Calculated properties

When unstrained TlTe (I4/mcm) is measured, the volume is 32.37 Å³/atom (diffraction). We ran PBE on TlTe [I4/mcm] (+1% biaxial strain in the (100) plane) and found that its mean atomic volume is 34.6 Å³ per atom.